Computed values

Compound, Space group, Case, Functional, Remark, Result, measured
antifluorite Rb2S, Fm-3m, "-3% biaxial strain in the (001) plane, other dimensions held", MACE-MPA-0 (machine-learned potential), without LO-TO splitting, highest zone-center phonon 153 cm⁻¹, -
PbFCl-type BaFCl, -, +2.4% equibiaxial strain in (001), PBE, -, lowest optical phonon at the zone centre (negative if imaginary) 75.93 cm⁻¹; mean electronic relative permittivity 2.893; long-wavelength refractive index (mean over directions) 1.701; birefringence (extraordinary less ordinary index) -0.002, "unstrained BaFCl (tetragonal, P4/nmm): refractive index 1.64 (single value)"
rutile ruthenium(IV) oxide, -, -, vdW-DF2, -, formation energy -1.37 eV per atom, formation enthalpy -72.8 kcal/mol (298 K)
cubic GeTiO3, -, -, HSE06, -, theoretical smallest direct gap 3.176 eV, -
δ-tungsten mononitride, -, -1.5% equibiaxial strain in (0001), PBEsol, -, "density of states within about 0.2 eV of the Fermi level 0.495 states/eV per atom; mean Fermi velocity 7.369 10⁵ m/s; energy relative to the unstrained cell 9.157 meV/atom; mean in-plane stress, positive in tension -10.08 GPa", -
W2Se3S, -, isolated sheet, PBEsol, -, lattice constant a 3.238 Å; lattice constant b 5.604 Å; mean distance to the nearest neighbour 2.460 Å; height between the outermost atoms 3.398 Å; shortest distance from S to its first shell of neighbours 2.396 Å; longest distance from S to its first shell of neighbours 2.403 Å, -
Cs2AgSbCl6, P4/mmm, at 6 GPa, PET-OMat-S (machine-learned potential), -, volume 27.3 Å³ per atom, "Cs2AgSbCl6 (Fm-3m) at ambient pressure: volume 30.32 Å³/atom (213 K, diffraction)"
HgCd3S3Te, #8, in the HgZn3S3Te lattice, PBEsol, "doubtful: a control may not isolate what it is meant to, or may not be quite as described", theoretical band gap 0.15 eV, -
ZrSe3, -, "sheet, +0.8% biaxial strain in its plane", PBEsol, -, mean distance to the nearest neighbour 2.551 Å; height between the outermost atoms 6.118 Å; shortest distance from Zr to its first shell of neighbours 2.728 Å; longest distance from Zr to its first shell of neighbours 2.858 Å, -
WTe2 (tungsten telluride), -, "isolated sheet, uniaxially strained by -1.5% along a shortest lattice vector", WC, -, theoretical band gap 1.23 eV, -
Ti3VSi4, #47, uniaxial strain ε = +1.2% along [100], PBEsol, -, theoretical band gap 0.00 eV, -
K2SrNiN6O12, #202, under 4.5 GPa, B3LYP, -, magnetic moment 0.09 μB per atom, -
Al4C2Si, #160, -, PET-MAD-S 1.6 (machine-learned potential), -, bulk modulus 103 GPa, -
BaPd2Sb2, #123, +2% equibiaxial strain in (001), CHGNet 0.3.0 (machine-learned potential), without LO-TO splitting, highest zone-center phonon 164 cm⁻¹, -
Hf2ZrTiO8, #10, uniaxial strain ε = +0.5% along [001], WC, -, hole mass (harmonic mean over directions) 1.930 m_e, -
RuRh2CoAl4, P4mm, -, PBEsol, -, volume 12.7 Å³ per atom, -
α-quartz GeO2, P3221, -, PBEsol, -, electron effective mass 0.40 electron masses, -
Zn8S5Se3, #156, "(0001) biaxial strain, ε∥ = +3%, ε⊥ = 0", Stillinger-Weber (force field), -, "energy relative to the unstrained cell 21.14 meV/atom; mean in-plane stress, positive in tension 5.148 GPa", -
ZrWTaC3, #156, -, MS2, -, theoretical band gap 0.00 eV, -
TiVO4, I-4m2, started as Imm2, PBEsol, -, formation energy -2.76 eV per atom, -
Sc2AlGaN4, #156, -, PBEsol, -, hole mass (harmonic mean over directions) 4.180 m_e, -
Ti2Hf3Nb2C7, #44, +0.75% equibiaxial strain in (001), PBEsol, -, lattice constant a 3.190 Å; lattice constant b 4.515 Å; lattice constant c 22.03 Å; density 9.429 g/cm³; mean distance to the nearest neighbour 2.222 Å; shortest distance from C to its first shell of neighbours 2.170 Å, -
ScGaN2, #156, -, PBE0, -, theoretical smallest direct gap 4.120 eV, -
vacancy-ordered double perovskite rubidium hexabromostannate, -, +3% equibiaxial strain in (110), PBEsol, -, density 4.076 g/cm³; mean distance to the nearest neighbour 2.861 Å; shortest distance from Rb to its first shell of neighbours 3.701 Å; longest distance from Rb to its first shell of neighbours 3.871 Å; strain normal to the (110) plane -1.558 %, -